First-principles data

[r²SCAN] NiCr2O6 (P42/mnm): net spin moment = 0.44 Bohr magnetons per atom
[r2SCAN+U] Mg2CrRuO6 (R3): volume = 10.1 Å^3/atom
[diffusion Monte Carlo on cohesion (with LDA's fixed nodes, against r2SCAN)] Sb2Te2O11 (C2/c): cohesive energy correction ΔE_coh from diffusion quantum Monte Carlo = -0.21 eV per atom
[GGA-PBE] RhPd8As (Cmcm): net spin moment = 0.00 Bohr magnetons per atom
[GGA-PBE] Y3Mg3MnGe2 (P-62m): net spin moment = 0.35 Bohr magnetons per atom
[r2SCAN+U] LiBeVO4 (I212121): D_calc = 3.16 g/cm³, decomposition energy (negative if stable) = 43 meV per atom
[the learned potential PET-MAD, at its own relaxed structure and not DFT's] Mg2TaPt3 (P4/mmm): average atomic volume calculated with a machine-learning force field (MLFF) = 15.77 Å^3/atom, E_f (MLIP) = -0.826 eV per atom, energy above competing phases from a machine-learned potential = 14 meV per atom
[r2SCAN+rVV10] tetragonal copper iodide: formation energy from the elements = -0.17 eV per atom [measured: CuI (marshite, F-43m): formation enthalpy = -67.8 kJ/mol (298 K)]
[r²SCAN] MoMnAs2 (P63/mmc): modulus of rigidity = 60 GPa, Young's modulus of elasticity = 152 GPa
[r2SCAN+U] NaSrTiRuO6 (P-1): D_calc = 5.10 g/cm³, decomposition energy (negative if stable) = 12 meV per atom
[GGA-PBE] LiF3 (I-4m2), no spin: volume = 15.3 Å^3/atom
[r²SCAN] NiSe (nickel(II) selenide) (P4/nmm): largest local moment = 0.79 μB, μ_0M = 0.00 T, abs(P(E_F)) = 0.0 %, energy gain of the FM state over the most stable alternative spin configuration = -23 meV per magnetic atom
[optB86b-vdW] P3O2I7 (Pm): net spin moment = 0.00 Bohr magnetons per atom
[GGA-PBE] Sm2CrN3 (Immm), no spin (remark: 4f levels left out): calculated energy gap = 0.00 eV
[G₀W₀@r2SCAN] Cs3SbS3 (R3m): calculated difference between the direct and fundamental G0W0 band gaps without excitonic effects = 0.07 eV
[r²SCAN] TcMn2 (Cmcm): formation energy from the elements = 0.00 eV per atom
[r²SCAN] Ni2Pd4CuZn (P4/mmm): D_calc = 10.48 g/cm³, decomposition energy (negative if stable) = 61 meV per atom, E_coh per atom = 4.04 eV per atom, density of states at the Fermi level = 0.71 per eV per atom
[an optimally tuned hybrid (PBE-based)] BaMg2Bi2 (P-3m1): tuned short-range Hartree–Fock exchange fraction = 35.4 %, spread of the WF selected for tuning = 3.97 Å²
[r2SCAN+U] GdScWO6 (P321): volume = 12.7 Å^3/atom
[r²SCAN] Zr3Pd2CuAl3 (P-62m): K_0 = 140 GPa
[r²SCAN] Ce2Ni2Sn7As9 (P-3m1): volume = 23.6 Å^3/atom
[r²SCAN] Gd2Au2In (P4/mbm): D_calc = 11.39 g/cm³, decomposition energy (negative if stable) = -11 meV per atom, E_coh per atom = 4.31 eV per atom, density of states at the Fermi level = 0.51 per eV per atom
[r²SCAN] Ba2Ca(BO3)2 (C2/m): net spin moment = 0.00 Bohr magnetons per atom
[HSE06] Cu2MgS2 (I-42d): formation energy from the elements = -0.75 eV per atom
[HSE06] BNI (Cmc21): calculated E_g (direct) = 1.92 eV, calculated E_gap with SO coupling = 1.27 eV
[r²SCAN] Cs2CuFeCl6 (I4/mmm): formation energy from the elements = -1.53 eV per atom
[r²SCAN] Na5PuO6 (C2/m): formation energy from the elements = -2.17 eV per atom
[r2SCAN+rVV10] Ag2BiSbSe4 (Imma): volume = 23.9 Å^3/atom
[r²SCAN] BaBe2Si2O7 (Fmm2): volume = 11.2 Å^3/atom [measured: BaBe2Si2O7 (Pmn21): volume = 11.16 Å³/atom (293 K, diffraction)]
[r2SCAN+U] MnVF5 (C2/c): net spin moment = 0.00 Bohr magnetons per atom
[r²SCAN] Cs6Fe2O5 (C2/m): calculated energy gap = 1.92 eV
[an optimally tuned hybrid (PBE-based)] BeSO4 (I-4): calculated band gap indirectness (E_dir − E_g) from the optimally tuned hybrid = 0.22 eV, tuned short-range Hartree–Fock exchange fraction = 38.5 %, spread of the WF selected for tuning = 1.32 Å²